First-principles data

SrPdO3 in Pnma | r²SCAN+rVV10 | energy of formation: -1.65 eV per atom
MgZn$_4$O$_5$ in Cmc2$_1$ | HSE06 | theoretical least direct gap: 2.99 eV | density: 5.10 g/cm³ | energy above competing phases: 15 meV/atom [observed: Zn0.8Mg0.2O (alloy, Fm-3m): smallest direct gap = 4.73 eV (film, abstract says band gap)]
Pt$_2$Cu in P$\bar{3}$m1 | r²SCAN+rVV10 | bulk modulus: 248 GPa
Ba$_3$NiP$_2$ in Pnma | r²SCAN+rVV10 | density: 5.24 g/cm³ | energy above competing phases: 101 meV/atom | cohesive energy: 4.06 eV/atom
Be$_2$BPN$_4$ in I$\bar{4}$ | r2SCAN | density: 3.33 g/cm³ | energy above competing phases: 30 meV/atom | cohesive energy: 5.73 eV/atom
CuPSe in Pnma | HSEsol | energy of formation: -0.22 eV per atom
MnFeAl$_4$(0 0 1) slab in P4/mmm | r2SCAN | surface energy: 1.50 J/m²
Ni16CuGa15 in Fm-3m | r2SCAN | shear modulus: 49 GPa | Young's modulus: 134 GPa
Ti$_5$Ta$_3$Al$_2$B$_4$C$_4$ in P6$_3$/mmc | r2SCAN | energy of formation: -0.86 eV per atom
Ba$_3$GaN$_3$ in P2$_1$/c | r²SCAN+rVV10 | energy of formation: -0.74 eV per atom
NiCoSn$_2$O$_6$ in R$\bar{3}$ | r²SCAN+U | bulk modulus: 179 GPa
Y$_4$RhSe$_3$ in Cmmm | r2SCAN | density: 5.94 g/cm³ | energy above competing phases: 33 meV/atom | cohesive energy: 5.41 eV/atom | states at Fermi level: 0.67 per eV per atom